## AgInS₂ (R-3m, #166)
HSEsol results
volume per atom: 19.3 Å³/atom
expt.: volume 19.76 Å³/atom (diffraction)

## TiInC (P3m1)
r²SCAN results
volume per atom: 15.6 Å³/atom

## La₄Mn₃NiO₁₂ (P-1, #2)
r2SCAN+U results
calculated band gap: 0.65 eV

## CoS₆Zr₃ (Cm, #8)
r²SCAN results
remark: the magnetic order is undecided
total magnetic moment per atom: 0.10 Bohr magnetons per atom

## Mn2VS3 (R-3m)
r2SCAN+rVV10 results
calculated smallest direct band-gap energy Eg,dir: 1.19 eV

## AsSbSn₃ (R-3m, #166)
r2SCAN+rVV10 results
volume per atom: 27.0 Å³/atom

## antiperovskite Fe₄N
r²SCAN results
volume per atom: 10.9 Å³/atom
expt.: Fe4N (P-43m): volume 10.89 Å³/atom (diffraction)

## NiPd2Ag (P4/mmm)
r²SCAN results
crystallographic density Dx: 10.77 g/cm³
energy relative to competing phases: 111 meV atom⁻¹
cohesive energy of the solid: 3.87 eV per atom
DOS at the Fermi level: 0.54 per eV per atom

## Ag6O(SeO3)2 (R-3m)
HSE06 results
volume per atom: 16.3 Å³/atom

## AlB₃Ga₂ (P-3, #147)
r²SCAN results
volume per atom: 12.9 Å³/atom

## TlFeI3 (Pnma)
r2SCAN+U+rVV10 results
modulus of rigidity (G): 12 GPa
modulus of elasticity in tension: 31 GPa

## O₂Sr₃ (P-3m1, #164)
r²SCAN results
formation enthalpy: -2.25 eV per atom